Computed values

formula & space group & case & method & remark & result & experiment \\
\hline
GeSiO4 & C2 & +0.75% biaxial strain in the (001) plane & GGA-PBEsol & - & unit cell dimension a 8.978 Å; cell parameter along the b axis 5.073 Å; lattice constant c 8.412 Å; crystallographic density D_x 2.856 g/cm^3; average nearest-neighbor distance ⟨d_NN⟩ 1.688 Å; minimum first-shell coordination distance d_min of Ge 1.759 Å & - \\
tetragonal ordered Zn₀.₅Cd₀.₅O & P4/mmm & +2.4% isotropic strain within the (100) plane & DFT-LDA & - & lowest q = 0 optical phonon frequency ν_opt (minus sign if imaginary) -124.5 cm^-1 & - \\
hexagonal FeTaN₂ & P6̄m2 & - & PET-OMat-S (machine-learned potential) & - & cell volume per atom 10.3 Å³ per atom & - \\
monoclinic ordered La₄N₂S₁.₅Se₁.₅ & Pm & -0.75% isotropic strain within the (001) plane & GGA-PBEsol & - & d_max from N to its first coordination shell 2.414 Å; lattice strain Δd/d_0 of the (001) planes 0.614 % & - \\
orthorhombic Al₃As₂Sb & Imm2 & under uniaxial strain of +2% in the [010] direction & GGA-PBEsol & - & d_max from As to its first coordination shell 2.488 Å; mean transverse normal strain -0.531 % & - \\
ZnIn2Se4 & I-4 & - & r²SCAN & - & formation energy -0.75 eV atom⁻¹ & - \\
1T-SnSe₂ & - & - & DFT-LDA & - & bulk modulus B 38 GPa & - \\
tetragonal ordered SnHf₀.₅Zr₀.₅O₃ & P4/mmm & - & WC & doubtful: it includes the strain energy of another functional's geometry & formation energy -2.40 eV atom⁻¹ & - \\
monoclinic Mg₂FeAs₂O₈ & P2₁/c & - & PBE+U & - & largest local magnetic moment (spin contribution) 3.770 μ_B & - \\
YTaO4 & P21 & - & PET-OMat-S+D3(BJ) (machine-learned potential) & - & cell volume per atom 11.9 Å³ per atom & YTaO4 (P2/c): volume 12.21 Å³/atom (diffraction) \\
rhombohedral CdTiPAs & R3m & -2% isotropic strain within the (0001) plane & GGA-PBEsol & - & lowest q = 0 optical phonon frequency ν_opt (minus sign if imaginary) 45.44 cm^-1 & - \\
MgGeSi2N4 & I-4 & at 4 GPa & GGA-PBEsol & - & relative change in volume ΔV/V_0 -2.538 % & - \\
monoclinic Ta₂PdS₆ & C2/m & - & PBE+D3(BJ) & - & cell volume per atom 18.7 Å³ per atom & volume 19.25 Å³/atom (diffraction) \\
AgIn & Pm & +1.6% biaxial strain in the (001) plane & r²SCAN & - & cell volume per atom 21.1 Å³ per atom & - \\
trigonal LaGdO₂Se & P3m1 & - & MACE-MPA-0 (machine-learned potential) & - & cell volume per atom 19.6 Å³ per atom & - \\
tetragonal VWN₂ & P4/mmm & - & GGA-PBEsol & - & near-Fermi-level density of states (DOS, window half-width ≈ 0.2 eV) 0.729 states/eV per atom; average Fermi velocity 4.392 10⁵ m/s; degree of spin polarisation around E_F 19.67 %; largest local magnetic moment (spin contribution) 1.144 μ_B & - \\
tetragonal ScTaO₄ & I4̄m2 & - & GGA-PBEsol & doubtful & electron effective mass m* 0.47 m_e & - \\
trigonal Sr₃Fe₂TeO₉ & P3̄m1 & - & PBE+U & - & formation energy -2.41 eV atom⁻¹ & - \\
Ru4GeSi & P-6m2 & - & AM05 & - & near-Fermi-level density of states (DOS, window half-width ≈ 0.2 eV) 1.390 states/eV per atom; degree of spin polarisation around E_F -24.20 %; largest local magnetic moment (spin contribution) 0.519 μ_B & - \\
orthorhombic MnCoPd₂ & Pmmm & - & LAK & - & near-Fermi-level density of states (DOS, window half-width ≈ 0.2 eV) 0.644 states/eV per atom; average Fermi velocity 3.973 10⁵ m/s; degree of spin polarisation around E_F -63.07 %; largest local magnetic moment (spin contribution) 4.024 μ_B & - \\
hexagonal WSi₂ & P6/mmm & - & r²SCAN & doubtful & average Fermi velocity 7.732 10⁵ m/s & - \\
hexagonal Mg₂Hf₃O₈ & P6₃mc & - & SevenNet-l3i5 (machine-learned potential) & - & formation energy -3.21 eV atom⁻¹ & - \\
tetragonal V₄CuAs & P4/mcc & - & GGA-PBE & - & largest local magnetic moment (spin contribution) 0.150 μ_B & - \\
monoclinic Ag₂CO₃ & C2/m & cell parameters taken from Na₂CO₃ & GGA-PBE & - & lowest q = 0 optical phonon frequency ν_opt (minus sign if imaginary) -195.6 cm^-1 & - \\
FePtNi2 & Cmmm & - & MACE-MPA-0 (machine-learned potential) & - & G_VRH 83.01 GPa; E_VRH 219.8 GPa; Poisson's ratio from the Hill-averaged bulk and shear moduli 0.324; longitudinal sound velocity v_l (polycrystalline) 5.135 km s⁻¹; transverse elastic wave velocity in the polycrystal 2.621 km s⁻¹; Debye temperature Θ_D from the average sound velocity 375.2 K & - \\
cubic K₂TaCl₆ & Fm3̄m & under uniaxial strain of +3% in the [110] direction & r²SCAN & - & crystallographic density D_x 3.219 g/cm^3; average nearest-neighbor distance ⟨d_NN⟩ 2.642 Å; minimum first-shell coordination distance d_min of K 3.480 Å; d_max from K to its first coordination shell 3.594 Å; mean transverse normal strain -0.840 % & unstrained K2TaCl6 (phase not stated): density 3.017 g/cm³ \\
HfSn2SSe5 & - & sheet, +0.5% uniaxial strain along a shortest lattice vector & GGA-PBE & - & unit cell dimension a 3.826 Å; cell parameter along the b axis 19.90 Å; average nearest-neighbor distance ⟨d_NN⟩ 2.679 Å; vertical height h between the lowest and highest atoms 3.219 Å; minimum first-shell coordination distance d_min of Sn 2.621 Å; d_max from Sn to its first coordination shell 2.781 Å & - \\
hexagonal HfWN₂ & P6̄m2 & +3% isotropic strain within the (0001) plane & GGA-PBEsol & - & cell volume per atom 10.9 Å³ per atom & - \\
monoclinic Hf₂TiMoSi₄ & Pm & +1% isotropic strain within the (001) plane & r²SCAN & - & unit cell dimension a 5.126 Å; cell parameter along the b axis 3.752 Å; lattice constant c 6.576 Å; crystallographic density D_x 8.050 g/cm^3; average nearest-neighbor distance ⟨d_NN⟩ 2.525 Å; minimum first-shell coordination distance d_min of Mo 2.631 Å & - \\
orthorhombic In₂AlPSb₂ & Imm2 & - & PET-OMAD-S (machine-learned potential) & - & G_VRH 21.76 GPa; E_VRH 57.16 GPa & - \\
rhombohedral ScGa₂AlO₆ & R3 & - & SevenNet-0 (machine-learned potential) & - & cell volume per atom 10.1 Å³ per atom & - \\
orthorhombic Ti₂PdSi₃ & C222 & - & GGA-PBEsol & - & calculated band gap 0.00 eV & - \\